Simulation summary

Compound, Symmetry, Case, experiment, Method, Remark, Result
orthorhombic SnCa2S4 (100), Pbam, 10.6 Å film, -, DFT (PBEsol), -, surface energy σ 0.89 J/m^2
trigonal BiSnCuCo, P3m1, "V_Cu⁰, 36-atom cell, from the pure elements", -, PET-OMat-S (machine-learned potential), -, formation energy 0.45 eV
HgZnC4N4S4, P1, -, -, DFT (r2SCAN), -, unit-cell edge length b 8.196 Å; unit-cell parameter c 8.197 Å
orthorhombic ZnBaOS (100), Pca21, 12.5 Å film, -, DFT (PBEsol), -, CBM depth below vacuum 2.38 eV
cubic Sc4C3, I-43d, "Ag_Sc, 1 in 16", -, PET-MAD-S 1.6 (machine-learned potential), -, substitutional energy 3.88 eV
trigonal ordered TaW0.5Mo0.5C2, P3m1, "V_C⁰ (next to 3 Mo and 3 Ta), 32-atom cell", -, DFT (PBEsol), -, N(E) within ~0.4 eV of EF 0.406 states/eV per atom
BaMgAl2Si, Imm2, -, -, PET-OMAD-S (machine-learned potential), -, atomic volume 23.0 A^3/atom
tetragonal TaBa2O4, I4/mmm, "V_O⁰ (next to 1 Ta), 35-atom cell, from the pure elements", -, DFT (PBEsol), -, formation energy 6.30 eV
monoclinic ordered In0.5Ga0.5AlO3, C2/c, -, -, DFT (PBEsol), -, computed lowest direct bandgap 1.857 eV
delta-AuSn, P63/mmc, "Li substituting for Au, 1 in 16", -, DFT (r2SCAN), -, "lattice constant a 4.352 Å; unit-cell parameter c 5.574 Å; doped-site bond distance d_avg, averaged over the 8 nearest neighbours 2.823 Å; volumetric strain based on volume per atom -0.612 %"
cubic Sn3ZnTi12, Im-3m, -, -, SG4, -, "N(E) within ~0.4 eV of EF 1.359 states/eV per atom; energy of mixing ΔE_mix (reference states: Ti3Sn and Ti3Zn, both in space group Pm-3m) -1.470 meV atom⁻¹"
tetragonal SnNi2Pd, P4/mmm, "Zn_Pd, 1 in 8", -, DFT (r2SCAN), "doubtful: the average over energy may be far from the value at the Fermi level itself, and can even change the other way", N(E) within ~0.4 eV of EF 0.470 states/eV per atom
trigonal ordered Ga0.25Al0.75P0.75As0.25 (11-20), P3m1, 5.8 Å film, -, DFT (PBEsol), -, E_vac − E_VBM 5.65 eV
W2MoVO8, Cmmm, -, -, DFT (PBEsol), doubtful; without LO-TO splitting, ω_max(Γ) 738 1/cm
tetragonal InZn3Pd4La2, P-4m2, "La_i⁰, 30-atom cell", -, hybrid DFT (HSE06), -, N(E) within ~0.4 eV of EF 0.464 states/eV per atom
tetragonal ZnNb2Hf2 (110), I4/mmm, 9.4 Å film, -, vdW-DF2, -, computed bandgap energy 0.00 eV
tetragonal Cu8Sb, I4/mmm, "H_i⁰, 27-atom cell, Cu-rich", -, hybrid DFT (HSE06), doubtful: it includes the strain energy of another functional's geometry, formation energy 0.43 eV
WAl3, Pmm2, "neutral W-on-Al antisite (site 2 of 3), 32-atom cell", -, DFT (r2SCAN), -, N(E) within ~0.4 eV of EF 0.348 states/eV per atom
monoclinic LuLa3O6, Pm, "V_La⁰ (site 1 of 3), 30-atom cell, from the pure elements", -, DFT (r2SCAN), -, formation energy 11.94 eV
orthorhombic PbCa10Sb5, Amm2, middle pair, -, DFT (r2SCAN), "doubtful: the average over energy may be far from the value at the Fermi level itself, and can even change the other way", N(E) within ~0.4 eV of EF 0.211 states/eV per atom
BaPt2GeBi, P21/m, "(010) surface, 7.0 Å film", -, HISS+SOC, -, computed bandgap energy 0.00 eV
monoclinic Ga2S3, -, "Na_Ga (site 2 of 2), 1 in 12", "undoped Ga2S3 (monoclinic, Cc): band gap = 3.05 eV (single crystal, 300 K, thermoreflectance)", DSH, -, computed largest energy gap near the Fermi level 3.108 eV; computed E_gap (HOMO-LUMO) 3.108 eV
SrCaZn2Cl8, I-4, -, -, DFT (PBEsol), -, average ε∞ 3.374; orientationally averaged refractive index in the long-wavelength limit 1.837; optical birefringence (extraordinary minus ordinary) -0.029
tetragonal AlWTa2, P4/mmm, "Ta_W⁰, 32-atom cell", -, DFT (r2SCAN), -, mean radial shift ⟨Δr⟩ of the defect's first neighbours (negative if inward) 0.010 Å; maximum host-atom displacement 0.019 Å
Mn5Si3-type Nb5Si3, -, "Pt_Si, 1 in 12", -, DFT (r2SCAN), -, "lattice constant a 7.573 Å; unit-cell parameter c 5.245 Å; doped-site bond distance d_avg, averaged over the 11 nearest neighbours 2.796 Å; volumetric strain based on volume per atom 0.725 %"
Pt2MnSe6, -, "Se_Pt⁰ in a sheet, 27-atom cell", -, sX-LDA, doubtful, E_vac − E_VBM 5.74 eV
tetragonal PdY5Te4, I4/m, -, -, hybrid DFT (HSE06), -, computed bandgap energy 0.00 eV
Nb2WCN2, P-6m2, "(11-20) surface, 8.8 Å film", -, hybrid DFT (HSE06), doubtful: it includes the strain energy of another functional's geometry, surface energy σ 3.05 J/m^2
cubic MnTa (110), Pm-3m, 12.8 Å film, -, DFT (LDA), doubtful: it includes the strain energy of another functional's geometry, surface energy σ 3.31 J/m^2
monoclinic NbRhO4 (010), P2/c, 17.1 Å film, -, hybrid DFT (HSE06), -, nearest-neighbor distance averaged over all atoms 1.920 Å; slab thickness d between the centres of the outermost atoms 15.84 Å; min. internuclear distance 1.841 Å
trigonal Pt6CaB2, P-31m, "C_i⁰, 27-atom cell, from the pure elements", -, hybrid DFT (HSE06), doubtful: it includes the strain energy of another functional's geometry, formation energy 2.23 eV
Ta3In, P4/mmm, "(110) surface, 9.6 Å film", -, BLYP, -, work function Φ 4.05 eV